Computed values

We ran GGA-PBE on InGa5Al2N8 (indium gallium aluminum nitride) (space group #8) and found that its hole conductivity effective mass (directional harmonic mean) is 0.587 m_0.
We ran SevenNet-0 (machine-learned potential) on In2AlN2As (space group P3m1) (remark: without LO-TO splitting) and found that its highest phonon wavenumber at q = 0 (without LO–TO splitting) is 673 cm⁻¹.
We ran GGA-PBEsol on Li6GeWS8 (space group P-42m) and found that its ΔEf is -0.87 eV atom⁻¹.
We ran optB88-vdW on AgInSe2 (silver indium selenide) (space group #166) (+1.6% [1-100] uniaxial strain) and found that its atomic volume is 23.5 Å^3/atom. Experimentally, unstrained AgInSe2 (I-42d) has a volume of 27.00 Å³/atom (diffraction).
When Co4NiAl5 (space group P4/m) (-3.6% biaxial strain in the (001) plane) is calculated with MEAM (force field), the strain energy is 26.54 meV atom⁻¹ and the mean in-plane stress (negative in compression) is -10.05 GPa.
When AlSc3B2N6 (space group #38) is calculated with rev-vdW-DF2, the ΔEf is -0.83 eV atom⁻¹.
When cubic perovskite ZrBaO3 (+0.8% isotropic strain within the (110) plane) is calculated with GGA-PBE, the strain energy is 1.620 meV atom⁻¹ and the mean in-plane stress (negative in compression) is 2.321 GPa.
When VSnTe4 (vanadium tin telluride) (space group #10) ([100]–[010] shear strain: +1.5%) is calculated with rVV10, the mean nearest-neighbour (NN) spacing is 2.789 angstrom, the d_min(V–first shell) is 2.724 angstrom and the distance from V to its farthest first-shell neighbor is 2.764 angstrom.
When LiPbTiH6 (lithium lead titanium hydride) (space group #216) (-2% isotropic strain within the (001) plane) is calculated with GGA-PBE, the density of states within about 0.2 eV of the Fermi energy is 0.409 states/eV per atom, the highest spin magnetic moment among all atomic sites is 0.230 μ_B, the strain energy is 2.144 meV atom⁻¹ and the mean in-plane stress (negative in compression) is -1.565 GPa.
When CsBrF6 (space group R-3) (-0.75% uniaxial strain along [0001]) is calculated with GGA-PBEsol, the frequency of the lowest Γ-point optical mode (negative values denote imaginary frequencies) is 39.07 cm⁻¹, the average high-frequency dielectric constant is 2.403, the directionally averaged long-wavelength refractive index is 1.550 and the Δn (ne − no) is 0.025.
We ran HSE06@PBE on GaAlN2 (space group R3m) and found that its calculated minimum vertical band gap is 3.802 eV.
We ran DFT-LDA on Cd2AsBr (space group #160) (remark: without LO-TO splitting) and found that its highest phonon wavenumber at q = 0 (without LO–TO splitting) is 218 cm⁻¹.
When Co (space group #227) is calculated with SevenNet-l3i5 (machine-learned potential), the ΔE vs. HCP is 155.7 meV atom⁻¹.
When rutile GeO2 (space group P42/mnm) (at 12 GPa) is calculated with r2SCAN meta-GGA, the calculated band gap is 2.92 eV. In the lab, GeO2 (rutile, P42/mnm) at ambient pressure shows a band gap of 4.68 eV (10 K, optical absorption).
When Ta4WHf2C7 (tantalum tungsten hafnium carbide) (space group #8) is calculated with GGA-PBE, the density of states within about 0.4 eV of the Fermi energy is 0.285 states/eV per atom.
When double perovskite ScBa2SbO6 is calculated with GGA-PBE, the GH is 88.85 GPa and the VRH Young's modulus is 218.9 GPa.
When cubic V3Si is calculated with r2SCAN meta-GGA, the frequency of the lowest Γ-point optical mode (negative values denote imaginary frequencies) is 84.10 cm⁻¹.
When WZ InAs is calculated with r2SCAN meta-GGA (remark: doubtful: the gap is so narrow that the bands may be crossed or inverted), the calculated minimum vertical band gap is 0.134 eV. Experiment gives InAs (wurtzite, P63mc) a band gap of 0.48 eV (nanostructure, 10 K, polarized photocurrent spectroscopy).
When SiGe (space group Ama2) (+4.5% shear strain between [001] and [010]) is calculated with GGA-PBE (remark: without LO-TO splitting), the highest phonon wavenumber at q = 0 (without LO–TO splitting) is 465 cm⁻¹. Experiment gives Si0.5Ge0.5 (diamond-type random alloy, Fd-3m) a highest zone-centre phonon of 490 cm⁻¹ (film, 300 K, Raman scattering).
When CSi3O8 (space group #42) is calculated with SevenNet-l3i5 (machine-learned potential), the atomic volume is 15.7 Å^3/atom.
We ran GGA-PBEsol on SnZnPAs (space group #24) and found that its unit-cell edge length a is 5.709 angstrom, its b-axis lattice constant is 5.739 angstrom, its unit cell dimension c is 11.52 angstrom, its mass density is 5.103 g/cm^3 and its mean nearest-neighbour (NN) spacing is 2.428 angstrom.
When cubic TaKO3 (-3% [111] uniaxial strain) is calculated with r2SCAN meta-GGA (remark: doubtful), the hole conductivity effective mass (directional harmonic mean) is 1.481 m_0.
We ran GGA-PBEsol on Mg4SSe3 (space group Pm) and found that its atomic volume is 25.2 Å^3/atom.
We ran GGA-PBEsol on tetragonal PbTiO3 (space group P4mm) (-2.4% biaxial strain in the (001) plane) and found that its εzz (z normal to the (001) plane) is 8.543 %.
When Al3InP4 (aluminum indium phosphide) (space group #215) ((001) biaxial strain, ε∥ = +1%, ε⊥ = 0) is calculated with GFN1-xTB (tight binding), the frequency of the lowest Γ-point optical mode (negative values denote imaginary frequencies) is 82.13 cm⁻¹.
We ran GGA-PBE on HfSeTe (space group #187) and found that its calculated band gap is 0.00 eV.
We ran GGA-PBEsol on rock-salt SnS (space group #225) (remark: without LO-TO splitting) and found that its highest phonon wavenumber at q = 0 (without LO–TO splitting) is 39 cm⁻¹.
When Mo4S3Se4Te (space group #6) is calculated with PET-OMAD-S+D3(BJ) (machine-learned potential), the GH is 44.67 GPa, the VRH Young's modulus is 111.7 GPa and the isotropic Poisson ratio (VRH) is 0.250.
When NaGe2 (space group P-3m1) is calculated with WC, the frequency of the lowest Γ-point optical mode (negative values denote imaginary frequencies) is 113.5 cm⁻¹.
We ran PBEsol+U on TiWO5 (space group Amm2) (+2.4% biaxial strain in the (010) plane, other dimensions held) and found that its strain energy is 23.10 meV atom⁻¹ and its mean in-plane stress (negative in compression) is 11.20 GPa.
When Cu2Ag2PF (space group #99) is calculated with DFT-LDA, the density of states within about 0.2 eV of the Fermi energy is 0.102 states/eV per atom.
When HfWSi4 (hafnium tungsten silicide) (space group #38) is calculated with r2SCAN meta-GGA, the mass density is 8.771 g/cm^3, the mean nearest-neighbour (NN) spacing is 2.575 angstrom, the unit-cell edge length a is 3.907 angstrom, the b-axis lattice constant is 3.440 angstrom, the unit cell dimension c is 13.37 angstrom and the Hf-site bond length averaged over the 10 nearest neighbours is 2.768 angstrom.